## ZrSnO₄ (space group Cmmm), -2% biaxial strain in the (010) plane
PBEsol results
energy difference ΔE with respect to the unstrained lattice: 18.79 meV per atom

## cubic lithium bismuthide, +2.4% biaxial strain in the (001) plane
PBE results
average volume per atom: 19.9 Å3/atom

## W₃Ag (space group P2/m), +1% biaxial strain in the (001) plane
PBE results
electronic density of states near the Fermi level (within about 0.2 eV): 0.659 states/eV per atom
energy difference ΔE with respect to the unstrained lattice: 3.199 meV per atom
average in-plane normal stress (+ tensile, − compressive): 3.163 GPa

## LiSbO2 (space group P3m1)
r2SCAN+D3(BJ) results
remark: doubtful: it relaxed to a cell whose proportions differ from the given one's by over 8%
formation enthalpy: -1.46 eV per atom

## Al₂SeS, two-dimensional crystal, +2% biaxial strain in its plane
r2SCAN results
remark: without LO-TO splitting
highest Γ-point phonon frequency: 469 cm^-1

## BaAlBO₃F₂ (space group P-62c), -1% biaxial strain in the (0001) plane
PET-OMAD-S (machine-learned potential) results
average volume per atom: 11.8 Å3/atom
experiment: unstrained BaAlBO3F2 (P63/m): volume = 12.12 Å³/atom (diffraction)

## La₂PtO₄ (space group I4/mmm)
PBEsol results
formation enthalpy: -2.29 eV per atom

## Hf2ZrVSe8 (space group P-3m1)
PBE+D3(BJ) results
average volume per atom: 22.9 Å3/atom